Computed values

1. orthorhombic palladium diarsenide [Pnnm, #58]: r2SCAN+rVV10 cell volume per atom 18.7 Å^3/atom [experiment: PdAs2 (Pa-3): volume = 17.81 Å³/atom (diffraction)]
2. rhombohedral CoAl4 [R-3m, #166]: r2SCAN+rVV10 cell volume per atom 14.4 Å^3/atom